First-principles data

With PBE+D3(BJ), we obtain for trigonal Sn2TiS4Se2 (P3m1) a density of 4.757 g/cc, a mean nearest-neighbor separation of 2.559 Å, a lattice constant a of 3.630 Å, a c of 17.48 Å and a mean bond length between the Ti site and its 6 nearest neighbours of 2.523 Å.
With GGA-PBE, we obtain for tetragonal InGaY2N4 (I-4m2) a density of 6.510 g/cc, a mean nearest-neighbor separation of 2.193 Å, a lattice constant a of 4.876 Å, a c of 8.975 Å and a mean bond length between the Ga site and its 6 nearest neighbours of 2.318 Å.
With GGA-PBEsol, we obtain for cubic GaCuAuLi (F-43m) a density of 10.16 g/cc, a mean nearest-neighbor separation of 2.616 Å, a lattice constant a of 6.040 Å and a mean bond length between the Ga site and its 8 nearest neighbours of 2.616 Å.
With GGA-PBE, we obtain for hexagonal YBe2N2Cl (P-6m2) a density of 3.971 g/cc, a mean nearest-neighbor separation of 2.012 Å, a lattice constant a of 3.124 Å, a c of 8.430 Å and a mean bond length between the Y site and its 6 nearest neighbours of 2.373 Å.
Calculations on cubic ordered Al0.5Ga0.5As (F-43m) with GGA-PBEsol yield a density of 4.486 g/cc, a mean nearest-neighbor separation of 2.455 Å and a lattice constant a of 11.35 Å.
Experimentally, Nb (bc cubic, Im-3m) has a density of 8.57 g/cm³ (293 K). Calculations on hexagonal close-packed niobium with GGA-PBE yield a density of 8.296 g/cc, a mean nearest-neighbor separation of 2.863 Å, a lattice constant a of 2.863 Å, a c of 5.241 Å and a mean bond length between the Nb site and its 12 nearest neighbours of 2.980 Å.
With DFT-LDA, we obtain for monoclinic W3V2C2N3 (Pm) a density of 12.78 g/cc, a mean nearest-neighbor separation of 2.107 Å, a lattice constant a of 4.859 Å, a b of 2.737 Å, a c of 7.436 Å and an angle β between the conventional lattice vectors a and c of 109.0 °.
With GGA-PBE, we obtain for trigonal Be3CdS4 (P3m1) a density of 3.275 g/cc, a mean nearest-neighbor separation of 2.148 Å, a lattice constant a of 3.592 Å, a c of 12.15 Å and a mean bond length between the Be site and its 4 nearest neighbours of 2.159 Å.
Calculations on tetragonal TiZrBa2O6 (P4/mmm) with GGA-PBEsol yield a density of 6.204 g/cc, a mean nearest-neighbor separation of 2.173 Å, a lattice constant a of 4.097 Å, a c of 8.129 Å and a mean first-shell distance ⟨R⟩ for the Ba site of 2.879 Å.
Calculations on rhombohedral ordered InAs0.2Sb0.8 (R3m) with GGA-PBEsol yield a density of 5.659 g/cc, a mean nearest-neighbor separation of 2.764 Å, a lattice constant a of 4.552 Å, a c of 55.72 Å and a mean bond length between the In site and its 4 nearest neighbours of 2.788 Å.
With GGA-PBE, we obtain for orthorhombic Al6Cu6Sc (Immm) a density of 5.255 g/cc, a mean nearest-neighbor separation of 2.576 Å, a lattice constant a of 5.054 Å, a b of 8.513 Å, a c of 8.637 Å and a mean bond length between the Sc site and its 20 nearest neighbours of 3.150 Å.
Calculations on tetragonal MnKTlF4 (I4mm) with GGA-PBEsol yield a density of 5.287 g/cc, a mean nearest-neighbor separation of 2.246 Å, a lattice constant a of 4.194 Å, a c of 13.37 Å and a mean bond length between the Tl site and its 9 nearest neighbours of 2.924 Å.
With r²SCAN, we obtain for tetragonal PtSe (P4_2/mmc) a density of 10.51 g/cc, a mean nearest-neighbor separation of 2.440 Å, a lattice constant a of 3.669 Å, a c of 6.433 Å and a mean bond length between the Se site and its 4 nearest neighbours of 2.440 Å.
Calculations on tetragonal Hg2CuNi (P4/mmm) with GGA-PBE yield a density of 13.41 g/cc, a mean nearest-neighbor separation of 2.752 Å, a lattice constant a of 3.110 Å, a c of 6.700 Å and a mean bond length between the Ni site and its 14 nearest neighbours of 2.933 Å.
Calculations on rhombohedral Zn4SnO5 (R3m) with GGA-PBEsol yield a density of 5.950 g/cc, a mean nearest-neighbor separation of 2.001 Å, a lattice constant a of 3.246 Å, a c of 42.22 Å and a mean bond length between the Sn site and its 4 nearest neighbours of 2.298 Å.
With GGA-PBEsol, we obtain for Ta2CoCu (P4/mmm) a density of 14.38 g/cc, a mean nearest-neighbor separation of 2.688 Å, a lattice constant a of 3.870 Å, a c of 3.733 Å and a mean bond length between the Ta site and its 8 nearest neighbours of 2.688 Å.
Measurements on CeRuSi (P4/nmm) find a = 4.197, c = 6.894 Å (diffraction). With GGA-PBEsol, we obtain for CeRuSi (P4/nmm) a density of 7.780 g/cc, a mean nearest-neighbor separation of 2.613 Å, a lattice constant a of 4.157 Å, a c of 6.651 Å and a mean bond length between the Ru site and its 4 nearest neighbours of 2.428 Å.
Calculations on cubic VGe3 (Pm-3n) with GGA-PBE yield a density of 6.741 g/cc, a mean nearest-neighbor separation of 2.624 Å, a lattice constant a of 5.097 Å and a mean bond length between the V site and its 12 nearest neighbours of 2.850 Å.
When MoC (hexagonal close-packed) is measured, the density is 8.88 g/cm³ (theoretical density). Calculations on hexagonal molybdenum monocarbide (P6_3/mmc) with GGA-PBE yield a density of 8.550 g/cc, a mean nearest-neighbor separation of 2.205 Å, a lattice constant a of 2.912 Å, a c of 5.710 Å and a mean bond length between the C site and its 6 nearest neighbours of 2.206 Å.
As measured, ZrO2 (P42/nmc) has a density of 6.09 g/cm³ (tetragonal, ceramic, Y2O3-stabilised) and a = 5.11 Å (tetragonal, face-centred fluorite-type cell). With DFT-LDA, we obtain for tetragonal zirconia a density of 6.304 g/cc, a mean nearest-neighbor separation of 2.075 Å, a lattice constant a of 3.563 Å, a c of 5.114 Å and a shortest interatomic distance involving Zr of 2.075 Å.
With GGA-PBE, we obtain for rhombohedral Cd2Pt2VCr (R3m) (remark: not the ground state) a density of 9.835 g/cc, a mean nearest-neighbor separation of 2.667 Å, a lattice constant a of 4.425 Å, a c of 21.45 Å and a mean bond length between the V site and its 10 nearest neighbours of 2.952 Å.
Calculations on monoclinic Ru3Cr3P2 (Pm) with GGA-PBEsol yield a density of 8.700 g/cc, a mean nearest-neighbor separation of 2.335 Å, a lattice constant a of 4.834 Å, a b of 2.814 Å, a c of 7.312 Å and an angle β between the conventional lattice vectors a and c of 90.52 °.
In the lab, K3Bi (P63/mmc) shows a density of 2.98 g/cm³ and a = 6.191, c = 10.955 Å (LT, Na3As type). With GGA-PBE, we obtain for hexagonal K3Bi (P63/mmc) a density of 2.903 g/cc, a mean nearest-neighbor separation of 3.633 Å, a lattice constant a of 6.237 Å, a c of 11.08 Å and a mean bond length between the Bi site and its 11 nearest neighbours of 3.863 Å.
In experiments on Ga2S3 (α), the density is 3.65 g/cm³. With PBE+D3(BJ), we obtain for trigonal gallium(III) sulfide (P-3m1) a density of 4.136 g/cc, a mean nearest-neighbor separation of 2.402 Å, a lattice constant a of 3.529 Å, a c of 8.771 Å and a mean bond length between the Ga site and its 6 nearest neighbours of 2.494 Å.
Measurements on NaSbO3 (R-3) find a density of 4.95 g/cm³ (brizziite, calculated from X-ray cell) and a = 5.33, c = 15.98 Å (E2_2 (ilmenite type)). Calculations on brizziite (sodium antimonate) with GGA-PBE yield a density of 4.672 g/cc, a mean nearest-neighbor separation of 2.085 Å, a lattice constant a of 5.399 Å, a c of 16.28 Å and a mean bond length between the Na site and its 3 nearest neighbours of 2.350 Å.
As measured, VOF (rutile, P42/mnm) has a density of 4.41 g/cm³ (X-ray density, X-ray cell). Calculations on monoclinic vanadium(III) oxyfluoride (P2_1/c) with DFT-LDA yield a density of 4.939 g/cc, a mean nearest-neighbor separation of 1.980 Å, a lattice constant a of 4.980 Å, a b of 4.782 Å, a c of 4.951 Å and an angle β between the conventional lattice vectors a and c of 101.5 °.
Calculations on GeTi3O8 (C2) with GGA-PBEsol yield a density of 2.036 g/cc, a mean nearest-neighbor separation of 1.776 Å, a lattice constant a of 8.249 Å, a b of 8.250 Å, a c of 8.250 Å and an angle β between the conventional lattice vectors a and c of 90.01 °.
With r²SCAN, we obtain for tetragonal TlAlCdTe4 (I-4) a density of 5.816 g/cc, a mean nearest-neighbor separation of 2.705 Å, a lattice constant a of 6.224 Å, a c of 12.59 Å and a mean bond length between the Tl site and its 4 nearest neighbours of 2.898 Å.
Measurements on TaC (fcc, Fm-3m) find a density of 14.5 g/cm³. With GGA-PBEsol, we obtain for hexagonal tantalum carbide (P6_3mc) a density of 11.65 g/cc, a mean nearest-neighbor separation of 2.065 Å, a lattice constant a of 3.399 Å, a c of 10.99 Å and a mean bond length between the Ta site and its 4 nearest neighbours of 2.075 Å.
Experiment gives MnSeO4 (Cmcm) a density of 4.311 g/cm³ (α, NiSO4 type, X-ray density). Calculations on orthorhombic manganese selenate (Cmcm) with rev-vdW-DF2 yield a density of 4.183 g/cc, a mean nearest-neighbor separation of 1.749 Å, a lattice constant a of 5.627 Å, a b of 8.329 Å, a c of 6.705 Å and a shortest interatomic distance involving Mn of 2.069 Å.
Calculations on monoclinic AgLiGeS3 (P2_1) with r²SCAN yield a density of 3.697 g/cc, a mean nearest-neighbor separation of 2.282 Å, a lattice constant a of 6.769 Å, a b of 6.288 Å, a c of 6.864 Å and an angle β between the conventional lattice vectors a and c of 119.3 °.
In experiments on FeP (Pnma), the density is 6.07 g/cm³ (orthorhombic) and a = 5.79 Å (oP8, on the paper's own axes). With GGA-PBE, we obtain for MnP-type iron monophosphide a density of 6.274 g/cc, a mean nearest-neighbor separation of 2.235 Å, a lattice constant a of 5.179 Å, a b of 3.066 Å, a c of 5.789 Å and a mean bond length between the P site and its 6 nearest neighbours of 2.298 Å.